DFT results

formula  space group  case  experiment  functional  remark  result
SnGe2Si2  Imm2  -  -  optPBE-vdW  -  electronic DOS in a window of about ±0.2 eV centered on the Fermi energy 0.025 states/eV per atom
monoclinic MoWPt10  C2/m  -  -  TPSS  doubtful: it includes the strain energy of another functional's geometry  heat of formation -0.20 eV per atom
B19 TiPd  Pmma  -  -  r2SCAN  -  maximum first-shell bond length around titanium 3.027 Å
rhombohedral MgCdSe2  R3m  -  -  LDA  -  calculated band gap 1.07 eV
trigonal ZrTiSn2C4  P3m1  -  -  PBEsol+DMFT  -  largest screened d-shell local moment in the paramagnetic phase 0.032 Bohr magnetons; maximum short-time (τ = 0) d-shell moment 1.447 Bohr magnetons
CaAu5Zn  I-4m2  -  -  HSE12s+SOC  -  cell volume per atom 19.0 Å³/atom
rhombohedral BaBi2Al2O7  R32  +1.5% biaxial strain in the (0001) plane  -  r2SCAN  -  cell volume per atom 18.1 Å³/atom
cubic Y2Sc6C  Fm-3m  on the lattice of Y2Sc6O  -  r2SCAN  doubtful  intrinsic resistivity at 300 K 123.7 uOhm cm
tetragonal ZrAuRh  I4mm  -  -  PBEsol  -  electronic DOS in a window of about ±0.2 eV centered on the Fermi energy 0.649 states/eV per atom; mean Fermi speed 2.961 10⁵ m/s; elastic constant C11 193.6 GPa; elastic constant C12 208.0 GPa; elastic constant C13 134.2 GPa; elastic constant C33 263.6 GPa
cubic BeZn3Te4  P-43m  +1.5% biaxial strain in the (111) plane  -  r2SCAN  -  calculated direct gap Eg,dir 2.086 eV
AgIn3As2Te2  P-4m2  -  -  PBEsol  -  Voigt–Reuss–Hill shear modulus 18.38 GPa; E_Hill 49.08 GPa; elastic constant C11 77.49 GPa; elastic constant C12 29.39 GPa; elastic constant C13 41.53 GPa; elastic constant C33 66.65 GPa
rhombohedral CoCuAl4  R-3m  -  -  optB86b-vdW  -  electronic DOS in a window of about ±0.2 eV centered on the Fermi energy 0.480 states/eV per atom
tetragonal Nb6Ga2C  P4/mmm  -  -  MACE-MPA-0 (machine-learned potential)  -  lowest q = 0 optical phonon frequency ν_opt (minus sign if imaginary) 66.67 1/cm
monoclinic Ba2GeS4  P21/m  -  -  r2SCAN  -  lowest q = 0 optical phonon frequency ν_opt (minus sign if imaginary) 49.36 1/cm
monoclinic CaP2  P21/m  -  -  MS0  doubtful: it includes the strain energy of another functional's geometry  heat of formation -0.74 eV per atom
orthorhombic Y2InGaN4  Amm2  -  -  HSE12s+SOC  -  cell volume per atom 15.5 Å³/atom
CrB-type CaSi  Cmcm  -  CaSi (Cmcm): highest zone-centre phonon 355.9 cm⁻¹ (film, micro-Raman at room temperature)  LDA  without LO-TO splitting  highest-frequency Γ mode without LO–TO splitting 389 1/cm
CaPd2AsP3  Imm2  -  -  r2SCAN  -  heat of formation -0.56 eV per atom
monoclinic Mg3Cd2O5  C2/m  -  -  PBEsol  without LO-TO splitting  highest-frequency Γ mode without LO–TO splitting 529 1/cm
orthorhombic CaGeF4  Amm2  -  -  PBEsol  -  elastic-constant Debye temperature TD 380.4 K
trigonal MgHgZn2Te4  P3m1  -  -  PBE0  -  elastic constant C33 82.57 GPa; elastic constant C44 15.10 GPa; Poisson's ratio (Voigt–Reuss–Hill average) 0.316; longitudinal wave velocity of the polycrystalline aggregate 3.429 km/s; S-wave velocity of the polycrystalline material 1.780 km/s; elastic-constant Debye temperature TD 187.5 K
orthorhombic BaSrMg2SeS3  Pmm2  -  -  PBEsol  -  bulk modulus B0 52 GPa
tetragonal Hf2TaCN2  I4mm  -  -  vdW-DF-cx  -  electronic DOS in a window of about ±0.2 eV centered on the Fermi energy 0.266 states/eV per atom
orthorhombic Sr2Ru4Si2AsP  Amm2  -3% uniaxial strain along [010]  -  AM05  -  electronic DOS in a window of about ±0.2 eV centered on the Fermi energy 0.481 states/eV per atom; uniaxial stress (tension positive) -7.922 GPa